DFT results

Crystal; Space group; Case; expt.; Theory; Remark; Result
Bi2SSeTe; -; nanosheet; -; PBE+SOC; -; me* 0.09 m_0
ordered Mg0.25Zn0.75O; P3m1; -; -; GGA-PBEsol; -; harmonic average of the effective mass of holes over crystal directions 0.719 m_0
orthorhombic Ni3Sn2; -; +1% biaxial strain in the (001) plane; -; GGA-PBEsol; -; volume 14.8 Å³ per atom
NbSSe; P3m1; -; -; DFT-LDA; doubtful: it includes the strain energy of another functional's geometry; ΔHf -1.07 eV/atom
SiGe; R-3m; +0.5% uniaxial strain along [0001]; -; DFT-LDA; doubtful: the gap is so narrow that the bands may be inverted; me* 0.19 m_0
HfSnO4; I41/a; at 8 GPa; -; r2SCAN meta-GGA; -; ΔV/V -3.608 %
CoZnTe2; R3m; +3% uniaxial strain along [1-100]; -; MACE-MPA-0 (machine-learned potential); -; "E_strained − E_unstrained 3.256 meV per atom; axial stress under uniaxial loading (tensile positive) 1.377 GPa"
Ba2HfPbO6; P4/mmm; +4.5% uniaxial strain along [100]; -; GGA-PBE; -; "cell length c 8.448 Å; D_calc 7.865 g/cc; average nearest-neighbour interatomic distance 2.293 Å; min. Hf–1NN distance 2.052 Å; maximum first-shell Hf–neighbour separation r_max 2.232 Å; average transverse strain -0.907 %"
GaInNSb; P3m1; at 1.5 GPa; -; r2SCAN meta-GGA; -; computed Eg 0.00 eV
NaSrIn3P4; P-43m; -; -; MACE-MPA-0 (machine-learned potential); -; volume 28.4 Å³ per atom
W3GeSi5; Fmm2; +4.5% biaxial strain in the (001) plane, other dimensions held; -; r2SCAN+D3(BJ)-ATM; doubtful: the average over energy may be far from the value at the Fermi level itself, and can even change the other way; density of states N(E) averaged over approximately EF ± 0.2 eV 0.088 states/eV per atom
ordered Hf0.75Zr0.25O2; I-42m; -; -; LAK; -; computed minimum direct band gap 5.162 eV
TiZn2; Fd-3m; started as R32; TiZn2 (P63/mmc): volume = 15.19 Å³/atom (diffraction); GGA-PBEsol; -; volume 14.5 Å³ per atom
layered hexagonal ScN; -; -; ScN (Fm-3m): band gap = 0.9 eV; WC; -; computed Eg 0.34 eV
SrPSe3; P21/c; +0.75% biaxial strain in the (001) plane; -; WC; -; computed minimum direct band gap 2.165 eV
YGaN2; P3m1; -; -; GGA-PBEsol; doubtful: it includes the strain energy of another functional's geometry; ΔHf -0.90 eV/atom